Simulation summary

HSE06 hybrid DFT predicts that MoRh (space group P21/m) (remark: doubtful: it includes the strain energy of another functional's geometry) has an E_f of -0.2 eV atom⁻¹. GGA-PBEsol predicts that Y3SiC (space group Pm-3m) has a ρ_calc of 4.763 g cm⁻³, an avg. NN distance rNN of 2.570 Å, a unit-cell parameter a of 4.747 Å and a mean distance d_avg of the 2 nearest atoms from the Y site of 2.374 Å. r2SCAN meta-GGA predicts that CsRb2K2H5 (space group C2/m) (remark: doubtful) has a conduction-band effective mass of 0.55 m_e. GGA-PBEsol predicts that Ge4 Si1 Sn3 (space group Pm, #6) has a N(E) within ~0.4 eV of EF of 0.105 states/eV per atom, a max. Γ phonon freq. (computed cell) of 353.0 cm⁻¹ and a mixing enthalpy with respect to Pmna SnGe and Pmna SiGe of 28.25 meV per atom. GGA-PBEsol predicts that Al1 Ga3 P3 Sb1 (space group Amm2, #38) (on the lattice of Ga3AlP3As) has a theoretical Eg of 0.2 eV. LAK gives In1 Mg1 Sc2 (space group C2/m, #12) a N(E) within ~0.4 eV of EF of 0.741 states/eV per atom. vdW-DF predicts that In1 Sb1 Se3 (space group R3c, #161) has a hole eff. mass (directional harmonic avg.) of 0.819 m_e, a C11 of 44.10 GPa, a C12 of 30.70 GPa, a C13 of 14.82 GPa and a C33 of 35.12 GPa. GGA-PBEsol gives Nb3Ir (space group Pm-3n) an average volume per atom of 17 Å3/atom. In the lab, it shows a volume of 16.92 Å³/atom (diffraction). PET-OMat-S (machine-learned potential) predicts that C3 Sc5 Zr1 (space group Cm, #8) has an average volume per atom of 18 Å3/atom. GGA-PBEsol gives B4 Mn2 Zr1 (space group Imm2, #44) (remark: doubtful: it relaxed to a cell whose proportions differ from the given one's by over 8%) a mixing enthalpy with respect to Immm Zr₃B₄ and Immm Mn₃B₄ of 141.7 meV per atom, a VRH Poisson's ratio of 0.294, a longitudinal sound velocity vl (polycrystalline) of 7.598 km/s, a polycrystalline transverse sound velocity of 4.102 km/s and a Debye characteristic temperature from elastic data of 651.2 K. GGA-PBEsol gives Cu3 Ge1 N1 (space group Pm3̄m, #221) a VRH Poisson's ratio of 0.421, a longitudinal sound velocity vl (polycrystalline) of 4.835 km/s, a polycrystalline transverse sound velocity of 1.781 km/s and a Debye characteristic temperature from elastic data of 261.3 K. optB88-vdW predicts that Al2 In1 N5 Sc2 (space group C2/m, #12) has a conduction-band effective mass of 0.57 m_e. r2SCAN meta-GGA gives Al1 C2 Mo1 Ti2 (space group P3m1, #156) a ρab (phonon-limited, 300 K) of 35.79 μΩ-cm, a 300 K lattice-scattering resistivity along c of 88.63 μΩ-cm, an electron-phonon interaction constant lambda of 0.354 and an electronic mean free path ℓ at 300 K of 5.368 nm. r2SCAN meta-GGA gives Ru5Al (space group P-6m2) a N(E) within ~0.2 eV of EF of 0.710 states/eV per atom, a Drude plasma energy ħω_p averaged over directions of 5.947 eV, an ab-plane unscreened plasma frequency of 6.895 eV, a Drude plasma frequency for light polarized along c of 3.320 eV, a ρ × λ (directional average) of 7.637 10⁻¹⁶ Ω m² and a ρλ perpendicular to the c-axis of 5.703 10⁻¹⁶ Ω m². HSE06+D3(BJ) predicts that 4Hb-TaS₂ has an average volume per atom of 18 Å3/atom. Measurements on TaS2 (Fmm2) find a volume of 35.06 Å³/atom (diffraction). MACE-MPA-0 (machine-learned potential) gives As2 In5 Sb3 (space group R3̄m, #166) an isotropic shear modulus μ (Hill approximation) of 18.93 GPa, a Young's modulus (Voigt–Reuss–Hill average) of 50.40 GPa, a C11 of 74.79 GPa, a C12 of 34.97 GPa, a C13 of 41.48 GPa and a C33 of 63.64 GPa. r2SCAN meta-GGA predicts that trigonal AgC₂N₃ (space group P3₁21, #152) (remark: without LO-TO splitting) has a highest phonon wavenumber at q = 0 (without LO–TO splitting) of 2391 cm⁻¹. r2SCAN meta-GGA gives Al1 Cl4 Mo1 O1 (space group C2/m, #12) (remark: doubtful: it includes the strain energy of another functional's geometry) an E_f of -1.3 eV atom⁻¹. r²SCAN-L predicts that Co2 Si1 Zn2 (space group P3̄m1, #164) (on the lattice of Co2Al2Si) has a N(E) within ~0.2 eV of EF of 0.571 states/eV per atom. DFT-LDA gives Rh1 V1 (space group Cmmm, #65) a frequency of the lowest Γ-point optical mode (negative values denote imaginary frequencies) of 142.4 cm⁻¹. r2SCAN meta-GGA gives α-VIr (space group Cmmm, #65) (+2.4% uniaxial strain along [010]) a longest Ir bond length in the first coordination shell of 3.005 Å and a mean transverse normal strain of -0.763 %. r2SCAN meta-GGA predicts that Al2 As1 Bi2 In1 (space group P3m1, #156) has a N(E) within ~0.2 eV of EF of 0.057 states/eV per atom. DFT-LDA predicts that O2 Si1 (space group I4̄2d, #122) has an average volume per atom of 15 Å3/atom. In the lab, O2 Si1 (P3121) shows a volume of 12.58 Å³/atom (diffraction). WC predicts that Bi1 K2 Na1 (space group F4̄3m, #216) (on the lattice of K2NaSb) has a theoretical direct band gap of 0.373 eV. r2SCAN meta-GGA gives Pb3Sn2SeTe4 (space group R-3m) a ρ_calc of 7.346 g cm⁻³, an avg. NN distance rNN of 3.171 Å, a unit-cell parameter a of 4.524 Å, a c of 55.41 Å and a mean distance d_avg of the 6 nearest atoms from the Sn site of 3.185 Å. DFT-LDA gives Hg1 I4 Sr2 (space group R3̄m, #166) (remark: without LO-TO splitting) a highest phonon wavenumber at q = 0 (without LO–TO splitting) of 163 cm⁻¹. r2SCAN meta-GGA gives MgBeSbH (space group P3m1) an E_f of -0.1 eV atom⁻¹. r²SCAN+rVV10 gives C2 Hf3 Mo1 Si2 (space group P3m1, #156) an E_f of -0.7 eV atom⁻¹. HSE06 hybrid DFT predicts that MgInGa4S8 (space group F-43m) (-1% uniaxial strain along [111]) has a N(E) within ~0.4 eV of EF of 0.162 states/eV per atom, an energy difference ΔE with respect to the unstrained lattice of 0.584 meV per atom and a tension-positive uniaxial stress of -0.944 GPa. HSE06 hybrid DFT gives HfCo2Ga (space group Fm-3m) a total magnetic moment per atom of 0.7 μB per atom. When HfCo2Ga (Fm-3m) is measured, the saturation moment per atom is 0.135 μB (at 4.2 or 5 K). HSE06 hybrid DFT predicts that As1 I5 Pb4 (space group C2/m, #12) has an E_f of -0.6 eV atom⁻¹. r2SCAN meta-GGA predicts that Co6 Sn3 Ti2 Zr1 (space group Immm, #71) has a theoretical Eg of 0.0 eV.